Simulation summary

At the Boltzmann equation in the hybrid HSE06 level, Cu3ZnV4O14 [P1, triclinic] (remark: without scattering by spins) shows a ratio of maximum to minimum directional lattice thermal conductivity at 300 K from the Boltzmann transport equation with HSE06 of 2.34, a lattice thermal conductivity along the least conductive direction at 300 K (BTE, HSE06) of 1.00 W/(m·K), an average lattice thermal conductivity at 300 K from the Boltzmann transport equation (HSE06) of 1.80 W/(m·K) and an orientation-averaged phonon thermal conductivity at 300 K for a crystallite size of 20 nm, calculated with the HSE06 hybrid functional of 1.32 W/(m·K).
At the HSE06, on the structure from r²SCAN+U, of the electrons alone, at long wavelengths level, Al4V2O9 [P-3c1, trigonal] shows a HSE06 refractive index of 1.933 and a birefringence at the HSE06 level of 0.047.
At the HSE06+D3 level, CuMg2InS4 [I-42m, tetragonal] shows a computed smallest direct gap of 2.61 eV, a mass per unit volume of 3.47 g/cc and an energy relative to competing phases of 66 meV per atom.
According to r²SCAN, LiPrSb(111) [P4/nmm, tetragonal] has a vacuum work function of 3.30 eV.
At the r²SCAN level, baddeleyite-type hafnium(IV) oxide shows a bulk modulus of 207 GPa. When it is measured, the bulk modulus is 195 GPa (X-ray diffraction under pressure).
According to r²SCAN, Ag2Au8In [C2/m, monoclinic] has an elastic shear modulus of 22 GPa and a modulus of elasticity of 62 GPa.
At the r²SCAN level, wurtzite-stannite Ag2HgSnS4 shows a high-frequency dielectric constant ε_∞ of 8.00.
According to TASK, Cd2Si2AsP3 [C2] has a computed energy difference ΔE_g between the smallest direct and fundamental band gaps in TASK of 0.00 eV.
At the r²SCAN level, Sc2AsSe [C2/m, monoclinic] shows a mass per unit volume of 4.95 g/cc, an energy relative to competing phases of 7 meV per atom, a crystal binding energy relative to isolated atoms of 5.12 eV/atom and an electronic density of states at the Fermi level N(E_F) of 0.41 per eV per atom.
According to r²SCAN+rVV10, LuYO2(O2) [Cm, monoclinic] has a volume per atom of 12.4 Å³/atom.
At the r²SCAN level, MgWIr2 [P4/mmm, tetragonal] shows a computed bandgap of 0.00 eV.
At the HSE06 level, Cd5SeS4 [R3m, rhombohedral] shows a computed smallest direct gap of 1.69 eV.